{"formula": "fcc cobalt", "xc": "optB88-vdW", "average DOS within approximately ±0.2 eV of the Fermi level [states/eV per atom]": 1.195, "mean Fermi speed [10⁵ m/s]": 3.621, "spin polarization near the Fermi level [%]": -75.55, "shear modulus (VRH average) [GPa]": 100.4, "E_Hill [GPa]": 261.0, "elastic constant C11 [GPa]": 296.4, "measured": "Young's modulus = 199.7 GPa (β (fcc), 298 K), C11 = 225 GPa (298 K); Co (P63/mmc): shear modulus = 76.8 GPa (single crystal, Voigt-Reuss average of measured single-crystal constants)"}
{"formula": "GeSb2Te4", "sg": "R-3m", "xc": "DFT (LDA)", "average DOS within approximately ±0.2 eV of the Fermi level [states/eV per atom]": 0.333}
{"formula": "ordered Ga0.125Al0.875", "sg": "Cmmm", "xc": "DFT-PBE", "average DOS within approximately ±0.2 eV of the Fermi level [states/eV per atom]": 0.416}
{"formula": "ordered W0.5Mo0.5N", "sg": "Pmma", "case": "under uniaxial strain of +2% in the [010] direction", "xc": "DFT-PBE", "average DOS within approximately ±0.2 eV of the Fermi level [states/eV per atom]": 0.426, "total energy per atom referenced to zero strain [meV/atom]": 5.967, "uniaxial tensile stress (negative in compression) [GPa]": 9.434}
{"formula": "HfTi3Si4", "sg": "Pm", "xc": "WC", "average DOS within approximately ±0.2 eV of the Fermi level [states/eV per atom]": 0.299}
{"formula": "Ta3MoO6", "sg": "R3", "case": "under uniaxial strain of +0.5% in the [0001] direction", "xc": "DFT-PBEsol", "average DOS within approximately ±0.2 eV of the Fermi level [states/eV per atom]": 0.533, "total energy per atom referenced to zero strain [meV/atom]": 0.245, "uniaxial tensile stress (negative in compression) [GPa]": 1.705}
{"formula": "NbZrCN", "sg": "R3m", "case": "at the lattice parameters of HfZrCN", "xc": "TPSS", "average DOS within approximately ±0.2 eV of the Fermi level [states/eV per atom]": 0.356, "mean Fermi speed [10⁵ m/s]": 6.277}
{"formula": "Ge7C", "sg": "P-43m", "case": "+1.5% equibiaxial strain in (001)", "xc": "GFN1-xTB (tight binding)", "average DOS within approximately ±0.2 eV of the Fermi level [states/eV per atom]": 0.098, "total energy per atom referenced to zero strain [meV/atom]": 3.711, "avg. in-plane stress (+ = tension) [GPa]": 1.799}
{"formula": "FePtNi6", "sg": "Pmm2", "xc": "DFT (LDA)", "average DOS within approximately ±0.2 eV of the Fermi level [states/eV per atom]": 1.280, "spin polarization near the Fermi level [%]": -66.34, "largest local spin magnetic moment μ_spin [μ_B]": 2.760}
{"formula": "ScHfCu2", "sg": "P4/mmm", "case": "under uniaxial strain of +0.5% in the [100] direction", "xc": "DFT-PBEsol", "average DOS within approximately ±0.2 eV of the Fermi level [states/eV per atom]": 1.120, "total energy per atom referenced to zero strain [meV/atom]": 0.043, "uniaxial tensile stress (negative in compression) [GPa]": 0.227}
{"formula": "TaRu", "sg": "P4/mmm", "xc": "DFT-PBEsol", "average DOS within approximately ±0.2 eV of the Fermi level [states/eV per atom]": 0.975, "mean Fermi speed [10⁵ m/s]": 4.968, "shear modulus (VRH average) [GPa]": 77.97, "E_Hill [GPa]": 213.6, "elastic constant C11 [GPa]": 413.4, "elastic constant C12 [GPa]": 195.3, "measured": "Young's modulus = 250 GPa (L1_0)"}
{"formula": "Ti3TlC", "sg": "Pm-3m", "xc": "DFT-PBEsol", "average DOS within approximately ±0.2 eV of the Fermi level [states/eV per atom]": 0.804}
{"formula": "ZrSeTe", "case": "ultrathin sheet", "xc": "DFT-PBEsol", "average DOS within approximately ±0.2 eV of the Fermi level [states/eV per atom]": 0.277}
{"formula": "LiMg", "sg": "P-6m2", "xc": "DFT-PBE", "average DOS within approximately ±0.2 eV of the Fermi level [states/eV per atom]": 0.477, "mean Fermi speed [10⁵ m/s]": 8.406}
{"formula": "NiCuAl", "sg": "F-43m", "xc": "RPBE", "average DOS within approximately ±0.2 eV of the Fermi level [states/eV per atom]": 0.581, "mean Fermi speed [10⁵ m/s]": 6.725}
{"formula": "Ba2TiRuO6", "sg": "Pmm2", "xc": "revTPSS", "average DOS within approximately ±0.2 eV of the Fermi level [states/eV per atom]": 0.341, "spin polarization near the Fermi level [%]": 18.02, "largest local spin magnetic moment μ_spin [μ_B]": 0.502}